Computed values

Pb2Ta15O32 (No. 148) by DFT-r2SCAN => atomic volume 12.8 Å3/atom
Na2AgCl3 (C2/m) by DFT-PBEsol => atomic volume 21.2 Å3/atom
Ti6Sn2Pt (No. 189) by DFT-r2SCAN => atomic volume 18.1 Å3/atom
CdPb3Ta4O14 (R-3m) by DFT-r2SCAN => atomic volume 13.7 Å3/atom
Al3Se4 (No. 12) by rev-vdW-DF2 => atomic volume 21.3 Å3/atom
SrPbSn2O6 (No. 121) by rSCAN => atomic volume 13.3 Å3/atom
FrPbCO3F (No. 187) by r2SCAN+rVV10 => atomic volume 18.2 Å3/atom
SrN6 (No. 70) by DFT-r2SCAN => atomic volume 14.9 Å3/atom
AcZnAsO (P4/nmm) by DFT-HSE06 => atomic volume 20.4 Å3/atom
Ba4Pt8AsP3 (No. 21) by DFT-HSE06 => atomic volume 26.6 Å3/atom
Y3RhGa3Sn2 (No. 189) by PET-MAD-S 1.6 (machine-learned potential) => atomic volume 21.7 Å3/atom
ZnCd3Ta2N6 (C2/m) by PET-OMAD-S (machine-learned potential) => atomic volume 12.0 Å3/atom
InGaP2 (P3m1) by DFT-r2SCAN => atomic volume 22.9 Å3/atom
rhombohedral LaNiO3 by DFT-r2SCAN => atomic volume 11.3 Å3/atom; vs expt.: volume 11.30 Å³/atom (diffraction)
CsBaIrH6 (No. 216) by MACE-MPA-0 (machine-learned potential) => atomic volume 16.6 Å3/atom
La3Al3Ga2SnO14 (No. 150) by MACE-MPA-0 (machine-learned potential) => atomic volume 13.2 Å3/atom
MgNi6In5 (No. 12) by DFT-PBEsol => atomic volume 14.7 Å3/atom
Fe3Ir8 (No. 12) by PET-OMat-S (machine-learned potential) => atomic volume 13.5 Å3/atom
LaAuIn3 (No. 42) by PET-OMAD-S (machine-learned potential) => atomic volume 25.0 Å3/atom
K2Cu2SiC3 (No. 107) by DFT-HSE06 => atomic volume 26.7 Å3/atom
ScCoRhSn (No. 47) by DFT-HSE06 => atomic volume 16.1 Å3/atom
CdInGaSiAs4 (I-4) by DFT-PBEsol => atomic volume 24.5 Å3/atom
Co5Ga (No. 12) by MACE-MPA-0 (machine-learned potential) => atomic volume 11.4 Å3/atom
Sn2Ge2STe3 (No. 2) by DFT-PBEsol => atomic volume 26.5 Å3/atom